According to SCAN, orthorhombic lead(II) chloride has a cell volume per atom of 26.4 Å³/atom. Experimentally, it has a volume of 25.91 Å³/atom (diffraction).